Computed values

Formula & Symmetry & System & measured & Method & Result \\
\hline
ordered In0.75Ga0.25S & I-42m & - & - & PBE & calculated lowest direct bandgap 0.187 eV \\
antiperovskite Mn3GaC & Pm-3m & - & ordered moment 1.8 μB (for Mn, neutron diffraction) & WC & DOS within ~0.2 eV of EF 0.710 states/eV per atom; degree of spin polarisation around EF -36.68 %; largest single-site spin moment (m_max) 1.294 Bohr magnetons \\
BaNi2P2O8 & R-3 & - & volume 11.91 Å³/atom (diffraction) & PBEsol & V/N 11.7 A^3/atom \\
cobalt ditelluride (CoTe2) & - & nanosheet, ε_biax = +1% in plane & - & PBE & mean NN distance 2.555 Å; thickness t measured between outermost atomic centres 2.874 Å; shortest bond length from Te to its first coordination sphere 2.555 Å; longest center-to-vertex distance in the Te coordination polyhedron 2.555 Å \\
HfTi2NbSi4 & Pmmm & - & - & PBE & calculated bandgap 0.00 eV \\
Cu2RhCoAl4 & P4/mmm & - & - & PBE & magnetic moment 0.07 μ_B/atom \\
LaPdSb2 & P4/nmm & - & - & PBEsol & density 8.175 g cm⁻³; mean NN distance 2.959 Å; a 4.472 Å; c 9.930 Å; mean bond length between the Pd site and its 8 nearest neighbours 2.923 Å \\
ordered Hf0.375Ti0.625N & P2/m & under biaxial strain of +1% in the (001) plane & - & r2SCAN & a 5.405 Å; lattice parameter b 3.119 Å; c 10.10 Å; density 8.789 g cm⁻³; mean NN distance 2.159 Å; shortest bond length from Ti to its first coordination sphere 2.120 Å \\
A15 Mo3Os & Pm-3n & under biaxial strain of +2.4% in the (001) plane & - & PBE & DOS within ~0.2 eV of EF 1.059 states/eV per atom; total energy per atom referenced to zero strain 30.22 meV/atom; mean in-plane stress σ∥ (positive = tensile) 12.26 GPa \\
CsKSnCl6 & P4/nmm & - & - & MACE-MPA-0 (machine-learned potential) & V/N 32.1 A^3/atom \\
GeSi3C3Sn & Pm & at a pressure of 10 GPa & - & CHGNet 0.3.0 (machine-learned potential) & V/N 13.2 A^3/atom \\
tetragonal barium tin tetrafluoride & - & under biaxial strain of -0.8% in the (001) plane & unstrained BaSnF4 (tetragonal, P4/nmm): a = 4.36, c = 11.409 Å (powder, precipitated and leached in water, crystallites about 7 by 21 nm, X-ray diffraction), density 5.15 g/cm³ (X-ray density) & PBE+D3(BJ) & a 4.360 Å; c 10.99 Å; density 5.280 g cm⁻³; mean NN distance 2.341 Å; shortest bond length from Sn to its first coordination sphere 2.101 Å; longest center-to-vertex distance in the Sn coordination polyhedron 2.275 Å \\